Calculated properties

crystal  symmetry  system  theory  mean atomic volume [Å³/atom]  experiment
Pd2Ni2GeSi  P4mm  -  HSE06  12.9  -
Ga2BN2P  Imm2, #44  -  r2SCAN  11.6  -
iridium (Ir)  -  uniaxial strain ε = +1.6% along [110]  PET-MAD-S 1.6 (machine-learned potential)  14.4  unstrained Ir (Fm-3m): volume 14.15 Å³/atom (diffraction)
KBaTa2O6  Fm-3m, #225  -  PBEsol  13.1  -
niobium diantimonide (NbSb2)  Immm, #71  -  HSE06  24.1  NbSb2 (C2/m): volume 22.25 Å³/atom (130 K, diffraction)
NbCoP  P-62m, #189  -  r2SCAN  12.7  -
SrCaO2  I41/amd, #141  uniaxial strain ε = -3% along [110]  r²SCAN+D3(BJ)-ATM  15.1  -
NiC2N2S2  C2/m  -  rVV10  16.0  volume 15.96 Å³/atom (2 K, diffraction)
RbLi5Bi2  P3m1, #156  -  PBEsol  26.7  -
Hf2Zr4Ni5Ru  I4mm, #107  -  HSEsol  15.9  -
In4NP3  Cm, #8  -  r2SCAN  22.9  -
Cd3Se2Te  Imm2, #44  -  PBEsol  30.0  -